[MACE-MPA-0 (machine-learned potential)] nickeline (NiAs) (space group P6₃/mmc) (remark: without LO-TO splitting): top zone-centre optical mode = 276 cm-1
[DFT (PBEsol)] rhombohedral ordered In₀.₇₅Al₀.₂₅Sb (space group R3m): volume per atom = 33.3 Å³/atom
[DFT (PBE)] trigonal ordered W₀.₅Mo₀.₅N (space group P3̄m1), +0.8% (0001) biaxial strain: volume per atom = 10.3 Å³/atom
[DFT (LDA)] HfZrO4 (space group P-4m2), -0.75% biaxial strain in the (001) plane: volume per atom = 10.5 Å³/atom
[DFT (PBE)] monoclinic Zn₂Cd₂MgO₅ (space group C2/m), -2.25% uniaxial deformation along [100], cell otherwise fixed: strain-induced change in total energy = 4.532 meV atom⁻¹, uniaxial stress σ (positive in tension) = -5.407 GPa
[DFT (PBE)] tetragonal Al₂PN (space group P4̄m2), lattice fixed to that of Ga₂PN: Fermi-level density of states = 0.076 states/eV per atom
[r2SCAN+rVV10] orthorhombic TaLiO₃ (space group Cmcm) (remark: doubtful: it includes the strain energy of another functional's geometry): ΔE (vs. Pnma phase) = 117.9 meV atom⁻¹
[DFT (PBEsol)] Y2Sc5InN8 (space group Cmmm), +1.5% shear strain between [010] and [001]: strain-induced change in total energy = 1.189 meV atom⁻¹, shearing stress = 2.084 GPa
[DFT (LDA)] AlSe, sheet: directionally averaged hole effective mass (harmonic mean) = 2.385 m_0
[DFT (PBEsol)] tetragonal InSc₃BN₅ (space group I4mm): volume per atom = 11.0 Å³/atom
[SevenNet-0 (machine-learned potential)] orthorhombic ordered Sn₀.₂₅Ge₀.₇₅Te (space group Cmmm): ΔEf = -0.15 eV/atom
[PET-OMat-S (machine-learned potential)] tetragonal SnTaS₈ (space group P422): bulk modulus B0 = 42 GPa
[DFT (r2SCAN)] tetragonal NbHfSr₂O₆ (space group P4/mmm): volume per atom = 13.5 Å³/atom
[MACE-MPA-0 (machine-learned potential)] tetragonal SnTiSr₂O₆ (space group P4/mmm): volume per atom = 13.0 Å³/atom
[DFT (LDA)] orthorhombic Na₂GeO₃ (space group Cmc2₁), pressure: 15 GPa: electron band mass = 0.43 m_0
[Tersoff (force field)] monoclinic ordered Si₀.₃₇₅Ge₀.₆₂₅ (space group Pm), +2% (010) biaxial strain: strain-induced change in total energy = 9.508 meV atom⁻¹, mean in-plane stress (negative in compression) = 3.417 GPa
[DFT (LDA)] ferroelectric NbLiO₃ (space group R3c): volume per atom = 10.2 Å³/atom [experiment: volume 10.62 Å³/atom (diffraction)]
[DFT (PBE)] trigonal MoWCSi (space group P3m1): volume per atom = 12.7 Å³/atom
[MACE-MPA-0 (machine-learned potential)] NiRuCuAl (space group F-43m): ΔEf = -0.17 eV/atom
[DFT (r2SCAN)] Mg3Pb5S7Se (space group R3m), -0.8% biaxial strain in the (0001) plane: volume per atom = 23.3 Å³/atom
[rev-vdW-DF2] rhombohedral Ga₂SeTe₂ (space group R3m), lattice fixed to that of Sb₂SeTe₂: D(E) averaged from about 0.2 eV below to about 0.2 eV above EF = 0.564 states/eV per atom
[PBE+D3(BJ)] Zr2Pd3AlCl2 (space group I-4m2), at 2 GPa: volume per atom = 19.2 Å³/atom
[DFT (PBE)] trigonal ZnCdSSe (space group P3m1): electron band mass = 0.10 m_0
[DFT (LDA)] Fe2PdNiB4 (space group Pm): crystal density = 8.189 g cm⁻³, mean distance to the closest neighbouring atom = 1.952 Å, cell parameter a = 3.978 Å, length of lattice vector b = 3.065 Å, c lattice constant = 5.325 Å, lattice angle β of the conventional cell = 91.48 degrees